First-principles data

Task: estimate the DFT-PBE result for NiO [R-3m].
Answer: maximum local spin moment 1.348 Bohr magnetons
Measurements on it find an ordered moment of 2 μB (rhombohedral, for Ni, neutron diffraction).

Task: estimate the SevenNet-0 (machine-learned potential) result for the KLaC2O6(100) surface [No. 31] (film 10.2 angstroms in thickness).
Answer: surface energy γ 0.62 J/m²

Q: What does PBE+D3(BJ) give for substitutional Ga on the Al site (Ga_Al) (site 4 of 5) in In2Al5AsSb6 [No. 1] (1 out of 10) (remark: doubtful: it includes the strain energy of another functional's geometry)?
A: The substitution energy E_sub is -0.01 eV.

Q: What does DFT (LDA) give for the orthorhombic nickel germanide(001) surface [No. 62] (film 8.5 angstroms in thickness)?
A: The electron work function is 4.76 eV.

Task: estimate the r²SCAN+D4 result for a 2D sheet of cadmium chloride [No. 166] (layer count 4).
Answer: EA 4.01 eV

Q: What does rev-vdW-DF2 give for the ordered Ga0.6Al0.4As0.2Sb0.8(010) surface [No. 8] (film 6.4 angstroms in thickness)?
A: The electron work function is 4.82 eV.

Q: What does rev-vdW-DF2 give for neutral antisite Te on the Sn sublattice (Te_Sn) (next to 6 S) in ordered SnS1.5Te0.5 [No. 156] (24-atom supercell, elemental reference states)?
A: The energy of formation is 1.45 eV.

Q: What does r²SCAN+D3(BJ) give for a 2D sheet of ordered SnSe1.25S0.75 [No. 8] (layer number N = 1)?
A: The mean nearest-neighbor separation is 2.633 Å, the vertical distance between the top and bottom atoms is 3.199 Å, the cell parameter a is 7.523 Å and the lattice parameter b is 13.02 Å.

Q: What does DFT-PBEsol give for a neutral Si vacancy defect (Vac_Si) (site 1 of 2) in ordered Ge0.25Si0.75O2 [No. 10] (supercell size: 48 atoms) (remark: doubtful: the moment doesn't fit the electron count, so bands are partly filled on this k-mesh)?
A: The net spin magnetisation per cell is 3.031 Bohr magnetons and the maximum local spin moment is 0.317 Bohr magnetons.

Task: estimate the DFT-r2SCAN result for Ga3In2AsSb4 [Cm].
Answer: formation enthalpy -0.26 eV per atom

Task: estimate the MACE-MPA-0 (machine-learned potential) result for ordered Ta0.75Nb0.25Cr2 [No. 156].
Answer: bulk modulus B 216 GPa

Q: What does PET-MAD-S 1.6 (machine-learned potential) give for HfZr4TaNbN7 [Cm]?
A: The bulk modulus B is 224 GPa.

Task: estimate the DFT-PBEsol result for a 2D sheet of In6Te3Se2S (remark: doubtful).
Answer: VBM depth below vacuum 5.64 eV

Q: What does optB88-vdW give for the (010) surface of IrPtSi2 [P21/m] (7.1 Å film) (remark: doubtful: it includes the strain energy of another functional's geometry)?
A: The surface energy γ is 2.05 J/m².

Task: estimate the rigid-ion Morse (force field) result for the cubic tin dioxide(001) surface [No. 205] (film 5.1 angstroms in thickness).
Answer: surface energy γ 2.15 J/m²

Q: What does r²SCAN+D3(BJ) give for a 2D sheet of SnSSe [No. 11] (layer count 3)?
A: The VBM depth below vacuum is 6.32 eV.

Task: estimate the DFT-PBEsol result for the MnP-type platinum monogermanide(010) surface [No. 62] (film 7.4 angstroms in thickness).
Answer: electron work function 4.81 eV

Task: estimate the DFT-r2SCAN result for fcc Ir [Fm-3m].
Answer: mean atomic volume 14.3 Å³/atom
In experiments on Ir (Fm-3m), the volume is 14.15 Å³/atom (diffraction).

Q: What does DFT-PBE give for neutral antisite Ti on the Ca sublattice (Ti_Ca) in ordered Sr0.5Ca0.5TiO3 [No. 121] (40-atom supercell, elemental reference states) (remark: doubtful: it includes the strain energy of another functional's geometry)?
A: The energy of formation is 2.90 eV.

Task: estimate the PBE+D3(BJ) result for ordered Sb2Se1.25S1.75 [No. 6].
Answer: electron effective mass 0.35 mₑ

Q: What does DFT-PBE give for a neutral Ge vacancy (site 3 of 9) in Ge3Si [Cm] (36-atom cell, Ge-rich)?
A: The energy of formation is 2.86 eV.

Q: What does optB88-vdW give for a 2D sheet of antimony trisulfide [No. 166] (layer number N = 1)?
A: The VBM depth below vacuum is 6.36 eV.

Q: What does HSE06@PBE give for a neutral O vacancy defect (Vac_O) (site 3 of 3) in alpha-bismuth triborate [No. 5] (supercell size: 30 atoms)?
A: The calculated widest gap in the density of states around EF is 4.019 eV and the calculated HOMO-LUMO energy gap ΔEHL is 4.019 eV.
In experiments on undoped BiB3O6 (C2), the band gap is 4.55 eV (single crystal).

Q: What does PBE+D3(BJ)+U give for the wurtzite zinc oxide(10-10) surface (film 5.6 angstroms in thickness)?
A: The VBM depth below vacuum is 6.24 eV.
In the lab, it shows an ionisation energy of 7.82 eV ((10-10) face).